First-principles data

NiRe2O8 (P-3m1), +2% biaxial strain in the (0001) plane by HSE06 hybrid DFT => largest local spin magnetic moment μ<sub>spin</sub> 1.774 μB
Ti<sub>3</sub>Pt<sub>3</sub>Ge<sub>2</sub>Si (No. 119) by PET-OMAD-S (machine-learned potential) => compression modulus 161 GPa
LiNbO3-type MgTiO<sub>3</sub> (No. 161) by HLE17 (remark: doubtful) => conduction-band effective mass 2.15 m_0
BaP<sub>2</sub>B<sub>2</sub>O<sub>7</sub> (No. 166) by DFT (PBEsol) => v<sub>t</sub> (polycrystal) 4.064 km s⁻¹, θ<sub>D</sub>^el 586.8 K
magnesium copper phosphide (MgCuP) (No. 129) by LAK => calculated E<sub>g</sub> 0.52 eV
delta-Sb<sub>2</sub>Te, +2% biaxial strain in the (0001) plane by r2SCAN+D3(BJ) => volume per atom 32.2 A^3/atom
AlAsO4 (I41/amd) by r2SCAN+D3(BJ) => Γ-point frequency of the computational cell's topmost phonon branch 963.5 cm⁻¹
ordered Mg<sub>0.75</sub>Cd<sub>0.25</sub>O (No. 187) by HSE06 hybrid DFT => volume per atom 12.4 A^3/atom
chalcopyrite AgGaS2 (I-42d) by DFT-LDA (remark: without LO-TO splitting) => maximum zone-center phonon frequency (no LO-TO splitting) 362 cm⁻¹ [measured: highest zone-centre phonon = 368.3 cm⁻¹ (E(TO) mode)]
scheelite-type SrMoO<sub>4</sub> (No. 88) by DFT (PBEsol) => volume per atom 14.4 A^3/atom [measured: volume = 14.55 Å³/atom (diffraction)]
Ga<sub>3</sub>AlSb<sub>2</sub>As<sub>2</sub> (No. 25) by HSE06 hybrid DFT => calculated direct band gap 0.818 eV, reciprocal of the direction-averaged inverse hole effective mass 0.128 m_0
intermetallic PdCu<sub>2</sub> (No. 12), +2.4% uniaxial strain along [100], other dimensions held by DFT (PBEsol) => calculated E<sub>g</sub> 0.00 eV